Simulation summary

When cadmium aluminum gallium sulfide (CdAlGaS4) in I-4, #82 (1:1 superlattice) is calculated with PBEsol, the mean electron mass is 0.22 electron masses.
When In6PNAs4 in Pmm2, #25 (1:1 superlattice) is calculated with PBEsol (remark: doubtful), the elastic Debye temperature is 256.7 K.
When a sheet of InGaTe2 (two layers, parallel, Te over Ga) is calculated with PBEsol+D4 (remark: doubtful), the ionization potential is 4.81 eV.
We ran LDA on a sheet of Sb2Se2Te (two layers, parallel, Se over Te) and found that its electron affinity is 4.94 eV.
When chalcopyrite silver aluminum diselenide is calculated with PBE, the energy of formation is -0.62 eV per atom.
We ran PET-OMat-S+D3(BJ) (machine-learned potential) on a two-dimensional (2D) nanosheet of magnesium dichloride (MgCl2) (bilayer, 180° twist, Cl on top of Cl) and found that its binding energy of the two layers is 0.134 J/m².
When a sheet of SnSSe (two layers, parallel, Se over S) is calculated with PBEsol+D3, the binding energy of the two layers is 0.190 J/m².
We ran LDA on a two-dimensional (2D) nanosheet of ordered PtS0.5Te0.5 (two monolayers in the same orientation, sulfur above platinum) and found that its theoretical band gap is 0.00 eV.
When a two-dimensional (2D) nanosheet of titanium(IV) sulfide (TiS2) (two monolayers in the same orientation, sulfur above titanium) is calculated with vdW-DF-cx, the theoretical band gap is 0.00 eV.
We ran PBEsol on Cd2SiGeN4 in P3m1 (1 + 1 superlattice) and found that its shear modulus (Hill average) is 55.65 GPa, its Young's modulus (Hill average) is 147.3 GPa, its elastic constant C11 is 194.6 GPa, its elastic constant C12 is 95.58 GPa, its elastic constant C13 is 87.38 GPa and its elastic constant C33 is 354.0 GPa.
We ran LDA on a two-dimensional (2D) nanosheet of molybdenum(IV) telluride (MoTe2) (two stacked monolayers, same orientation, tellurium over hollow sites) (remark: doubtful) and found that its electron affinity is 4.05 eV.
We ran PBE on the Ni-Pd compound NiPd in P4/nmm, #129 (4:4 superlattice) and found that its net moment is 0.46 μB per atom.
When Pd2GeSi in Pmc21 is calculated with PBE, the density of states within about 0.4 eV of the Fermi level is 0.280 states/eV per atom.
We ran rVV10 on a two-dimensional (2D) nanosheet of BiSbSe2Te (parallel bilayer, Se-on-Se stacking) and found that its electron affinity is 5.03 eV.
We ran RPBE on the Fe-Pt-Cu compound FePt2Cu in P4/mmm, #123 (remark: not the ground state; doubtful: it includes the strain energy of another functional's geometry) and found that its energy of formation is -0.19 eV per atom.
When Hf2GeSiO8 in Cmmm is calculated with MACE-MPA-0 (machine-learned potential), the energy of formation is -2.89 eV per atom.
When ordered WSe1.75S0.25 in Cm, #8 is calculated with PBE+D3(BJ), the lattice constant a is 26.07 Å, the lattice constant b is 3.264 Å, the lattice constant c is 5.652 Å, the density is 9.336 g/cm³, the mean distance to the nearest neighbour is 2.503 Å and the β of the conventional cell is 102.5 °.
When the Ag-Cu-In compound Ag2CuIn in Pmm2, #25 is calculated with WC, the density of states within about 0.4 eV of the Fermi level is 0.295 states/eV per atom.
When lithium bismuth tin oxide (LiBiSn2O6) in R3, #146 is calculated with MACE-MPA-0 (machine-learned potential), the energy of formation is -1.70 eV per atom.
When ordered Cs0.5K0.5AlF4 in P-4m2, #115 (1:1 superlattice) is calculated with PBEsol, the mean electron mass is 0.56 electron masses.
We ran r2SCAN+rVV10 on a two-dimensional (2D) nanosheet of ferrous bromide (FeBr2) (two monolayers in the same orientation, bromine above iron) and found that its density of states within about 0.2 eV of the Fermi level is 0.840 states/eV per atom, its spin polarisation near the Fermi level is -100 %, its largest spin moment on one atom is 3.579 μB and its binding energy of the two layers is 0.209 J/m².
We ran r2SCAN+D3(BJ) on ordered Hf0.5Zr0.5Cl4 in P2, #3 (1:1 superlattice) and found that its density is 3.396 g/cm³, its mean distance to the nearest neighbour is 2.380 Å, its lattice constant a is 6.195 Å, its lattice constant b is 7.332 Å, its lattice constant c is 6.299 Å and its β of the conventional cell is 109.0 °.
Measurements on GeO2 (P42/mnm) find a volume of 9.26 Å³/atom (diffraction). We ran rigid-ion Morse (force field) on ideal beta-cristobalite germanium oxide and found that its volume is 20.8 Å³ per atom.
When barium nickel arsenide (BaNi2As2) in C2/m, #12 is calculated with PBE, the density of states within about 0.4 eV of the Fermi level is 0.788 states/eV per atom.
We ran r2SCAN+D3(BJ) on ordered InAl0.5Ga0.5O3 in R3, #146 (1:1 superlattice) (remark: doubtful: it includes the strain energy of another functional's geometry) and found that its energy of formation is -2.29 eV per atom.
We ran PBE on In2AlGaPAs3 in R3m (1 + 1 superlattice) and found that its density is 4.695 g/cm³, its mean distance to the nearest neighbour is 2.516 Å, its lattice constant a is 4.168 Å, its lattice constant c is 41.06 Å, its mean distance from Ga to its 4 nearest neighbours is 2.519 Å and its mean distance from Al to its 4 nearest neighbours is 2.490 Å.
Measurements on WSSe (P3m1) find an optical gap of 1.9 eV (film, 1 layer, 0 K, photoluminescence). We ran HSE06@PBE on WSSe in P-6m2 and found that its theoretical band gap is 1.30 eV.
We ran PBE on ordered Zr0.5Ti0.5Si0.5Ge0.5 in Pm, #6 and found that its density of states within about 0.4 eV of the Fermi level is 0.399 states/eV per atom.
We ran PBE+D3(BJ) on a sheet of Ce2TeI2 and found that its energy of formation is -1.40 eV per atom.
We ran PBEsol on NaLaTiSnO6 in P4/mmm, #123 (2:2 superlattice) and found that its density is 5.688 g/cm³, its mean distance to the nearest neighbour is 2.115 Å, its lattice constant a is 3.940 Å, its lattice constant c is 15.96 Å, its mean distance from Ti to its 6 nearest neighbours is 1.959 Å and its mean distance from Sn to its 6 nearest neighbours is 2.023 Å.
We ran PBE on PtPdGe2 in Pmn21 and found that its volume is 16.7 Å³ per atom.
When a sheet of CuI is calculated with revPBE+D3(BJ), the electron affinity is 2.41 eV.